Calculated properties

With sX-LDA, we obtain for the (110) surface of Li4 O5 U1 (I4/m) (4.7 Å film) a calculated minimum direct energy gap of 3.890 eV.
With PBEsol, we obtain for a Zn atom occupying an Ag lattice site in Ag1 Ga1 La6 (C2/m) (1 in 4) a ΔE_sub of -0.1 eV.
With r2SCAN+D3(BJ), we obtain for a Be atom occupying a Ga lattice site in hexagonal gallium monotelluride (1 in 16) a ΔE_sub of 0.8 eV.
Calculations on Au1 Pt2 Sr4 (R-3m) with r2SCAN+rVV10 yield an average DOS within approximately ±0.2 eV of the Fermi level of 0.575 states/eV per atom.
Calculations on Ir1 La2 Pd1 (Fm-3m) with PBEsol+DMFT yield a max. long-lived d moment (PM state) of 0.005 Bohr magnetons, an instantaneous d-shell moment (maximum over sites) of 0.720 Bohr magnetons and a quasiparticle mass enhancement of 1.003.
With r2SCAN+rVV10, we obtain for V substituting for Nb (site 2 of 3) in Nb3WS8 (Cm) (1 in 9) (remark: doubtful) a total spin moment ms of the cell of 2.842 Bohr magnetons.
Calculations on a (001)-cut slab of elemental rubidium (Rb) (about 11 Å thick, with Na for the outermost Rb) with MS-B86bl yield an electron work function of 2.4 eV.
Calculations on a neutral Sc interstitial in S3 Sc2 Zr1 (P63/mmc) (36-atom cell, from the pure elements) with r2SCAN yield a ΔEf of 4.0 eV.
Calculations on a neutral interstitial H atom in rock-salt lead polonide (32-atom cell, Po-rich) with vdW-DF-cx (remark: doubtful: it includes the strain energy of another functional's geometry) yield a ΔEf of 1.5 eV.
Calculations on a sheet of In2Te3 (C2/m) (1 layer) with rVV10 yield a cleaving energy of 0.3 J/m^2.
With r2SCAN+rVV10, we obtain for cobalt(II) pyrovanadate (Co2V2O7) (C2/m) a cell volume per atom of 12 Å^3/atom. In experiments on Co2V2O7 (P21/c), the volume is 11.71 Å³/atom (diffraction).
Calculations on the (001) surface of Ge1 Si4 (I41/amd) (20.5 Å film, hydrogen-capped) with MS1 yield an E_vac − E_CBM of 3.8 eV.
With LDA, we obtain for Ge4 Hf1 La2 Pt3 (P-4m2) (remark: doubtful: it includes the strain energy of another functional's geometry) a formation energy from the elements of -1.0 eV per atom.
With r2SCAN, we obtain for Cd substituting for Cu in Sr2IrCuO6 (I4/m) (1 in 5) (remark: not the ground state) a lattice constant a of 5.437 Å, a unit-cell parameter c of 8.461 Å, a mean dopant–neighbour distance over the 4 closest atoms of 2.144 Å and a change in cell volume per atom of 2.305 %.
Calculations on a Nb atom occupying a Mo lattice site in molybdenum hemicarbide (Mo2C) (P-31m) (1 in 18) with PBEsol yield a lattice constant a of 5.192 Å, a unit-cell parameter c of 4.742 Å, a mean dopant–neighbour distance over the 3 closest atoms of 2.138 Å and a change in cell volume per atom of 0.602 %.
With HSE06, we obtain for the (010) surface of Cd1 Hg3 Se5 Zn1 (Imm2) (8.5 Å film) a calculated minimum direct energy gap of 1.585 eV.
Calculations on the (010) surface of MgZnSe2 (Pmc21) (14.2 Å film) with PBEsol+D3 yield a VBM depth below vacuum of 5.9 eV.
With r2SCAN, we obtain for a neutral Y-on-Ca antisite in Ca1 N1 Sn1 Y2 (P4/mmm) (30-atom cell, from the pure elements) a ΔEf of 0.0 eV.
Calculations on F8 Sn2 Zr1 (C2/m) with HISS yield a calculated minimum direct energy gap of 5.559 eV and a harmonic mean of the directional hole effective masses of 1.081 m0.
With HSE06, we obtain for a neutral missing Mn atom in brownmillerite Sr2MnGaO5 (36-atom cell) an average DOS within approximately ±0.4 eV of the Fermi level of 0.007 states/eV per atom, a total spin moment ms of the cell of 9 Bohr magnetons and a largest local magnetic moment (spin contribution) of 2.729 Bohr magnetons.
Calculations on the (110) surface of O4 Ti1 V1 (C2221) (4.6 Å film) with r2SCAN yield an average distance from each atom to its closest neighbor of 1.795 Å, an extent of the slab's atomic coordinates along the surface normal of 3.880 Å and a closest atom–atom distance of 1.759 Å.
With mTASK, we obtain for a (010)-cut slab of Se3 Sn2 Sr1 (about 11 Å thick (on the ordered crystal's own axes), with S for the outermost Se) an E_vac − E_CBM of 2.2 eV.
With TM, we obtain for a Si atom occupying a Se lattice site in NaCl-type cadmium(II) selenide (1 in 16) (remark: doubtful: the average over energy may be far from the value at the Fermi level itself, and can even change the other way) an average DOS within approximately ±0.4 eV of the Fermi level of 0.262 states/eV per atom.
Calculations on the (010) surface of LaMoO4 (C2/c) (11.4 Å film) with HSE06 yield a VBM depth below vacuum of 4.1 eV.
Calculations on a Sb atom occupying an As lattice site in As1 P1 (P21/m) (1 in 16) with r2SCAN+D3(BJ) yield a b of 3.429 Å, a unit-cell parameter c of 5.964 Å and a mean dopant–neighbour distance over the 3 closest atoms of 2.603 Å.
With r2SCAN, we obtain for HfTi2Si3 (C2) a formation energy from the elements of -0.8 eV per atom.
With HSE06, we obtain for As4 Ga4 In1 N1 (Cm) a calculated HOMO-LUMO energy gap ΔEHL of 0.163 eV.
Calculations on the (100) surface of Nb6VPd (I4/mmm) (11.4 Å film) with optB88-vdW yield an electron work function of 4.6 eV.
With PET-OMAD-S (machine-learned potential), we obtain for an As atom occupying a S lattice site (site 3 of 3) in S7 Se1 Sn3 Ti1 (R3m) (1 in 14) a ΔE_sub of 1.5 eV.
Calculations on a Zn atom occupying a Ga lattice site (site 4 of 5) in Al1 Ga5 N1 P5 (Pm) (1 in 10) with PBEsol yield a ΔE_sub of 1.0 eV.
Calculations on a neutral missing Ag atom in Ag3 C6 Co1 N6 (P-31m) (32-atom cell) with PBEsol+U yield a total spin moment ms of the cell of 1 Bohr magnetons and a largest local magnetic moment (spin contribution) of 0.243 Bohr magnetons.
Calculations on a neutral missing Al atom (site 1 of 3) in Al3 In4 Sb7 (Cm) (42-atom cell, from the pure elements) with LDA (remark: doubtful: it includes the strain energy of another functional's geometry) yield a ΔEf of 2.5 eV.